Task: estimate the linear response in r2SCAN result for NiPdGe (nickel palladium germanide) (No. 129).
Answer: electron-phonon mass enhancement parameter λ 0.12

Q: What does linear response in r2SCAN give for the Sm-Tc-Al compound Sm<sub>2</sub>TcAl<sub>3</sub> (No. 194)?
A: The electron-phonon mass enhancement parameter λ is 0.33.

Task: estimate the linear response in r2SCAN result for the Ca-Rh-In compound CaRhIn (No. 62).
Answer: electron-phonon mass enhancement parameter λ 0.32

Task: estimate the linear response in r2SCAN result for PtAg3 (Pm-3m).
Answer: electron-phonon mass enhancement parameter λ 0.12

Q: What does linear response in r2SCAN give for Y2Nb2C3 (C2/m)?
A: The electron-phonon mass enhancement parameter λ is 0.38.

Q: What does linear response in r2SCAN give for Ti8C3N4 (C2/m)?
A: The electron-phonon mass enhancement parameter λ is 0.28.

Task: estimate the linear response in PBEsol result for PrIr3B2 (P6/mmm).
Answer: electron-phonon mass enhancement parameter λ 0.72

Q: What does linear response in r2SCAN give for Cs2K (I4/mmm)?
A: The electron-phonon mass enhancement parameter λ is 0.15.

Q: What does linear response in r2SCAN give for PrSi (praseodymium silicide) (No. 62)?
A: The electron-phonon mass enhancement parameter λ is 0.40.

Task: estimate the linear response in r2SCAN result for the Hf-Cu-Cd compound HfCu<sub>4</sub>Cd (No. 216).
Answer: electron-phonon mass enhancement parameter λ 0.07

Q: What does linear response in r2SCAN give for RhSi<sub>2</sub> (rhodium silicide) (No. 225)?
A: The electron-phonon mass enhancement parameter λ is 0.92.

Task: estimate the linear response in PBEsol result for rock-salt NZr (No. 225).
Answer: electron-phonon mass enhancement parameter λ 0.68
Experiment gives NZr (Fm-3m) an electron–phonon coupling constant of 0.6266 (by McMillan's formula).

Q: What does linear response in r2SCAN give for C15 Ni<sub>2</sub>Sc?
A: The electron-phonon mass enhancement parameter λ is 0.26.

Task: estimate the linear response in r2SCAN result for SrPd2Ga2 (P4/nmm).
Answer: electron-phonon mass enhancement parameter λ 0.63

Task: estimate the linear response in r2SCAN result for the Nb-Mo-Ru compound Nb<sub>3</sub>Mo<sub>2</sub>Ru (No. 65).
Answer: electron-phonon mass enhancement parameter λ 0.37

Task: estimate the linear response in r2SCAN result for Cs2AgCd (R3m).
Answer: electron-phonon mass enhancement parameter λ 0.30

Q: What does linear response in r2SCAN give for Pd<sub>2</sub>CuSi<sub>4</sub> (palladium copper silicide) (No. 166)?
A: The electron-phonon mass enhancement parameter λ is 0.93.

Task: estimate the linear response in PBEsol result for antiperovskite La3InO (Pm-3m).
Answer: electron-phonon mass enhancement parameter λ 0.31

Task: estimate the linear response in r2SCAN result for Sc<sub>2</sub>TiN<sub>3</sub> (scandium titanium nitride) (No. 164) (spin-orbit: if heavy).
Answer: electron-phonon mass enhancement parameter λ 0.37

Q: What does linear response in r2SCAN give for Er<sub>4</sub>CdS<sub>2</sub> (erbium cadmium sulfide) (No. 63)?
A: The electron-phonon mass enhancement parameter λ is 0.40.

Q: What does linear response in PBEsol give for NiP<sub>3</sub> (nickel phosphide) (No. 204)?
A: The electron-phonon mass enhancement parameter λ is 0.45.

Q: What does linear response in r2SCAN give for Ti6AlGe (P-6m2)?
A: The electron-phonon mass enhancement parameter λ is 0.47.

Task: estimate the linear response in r2SCAN result for TiNbB4 (P6/mmm).
Answer: electron-phonon mass enhancement parameter λ 0.31

Task: estimate the linear response in r2SCAN result for HN<sub>2</sub>Ti<sub>8</sub> (No. 12).
Answer: electron-phonon mass enhancement parameter λ 0.49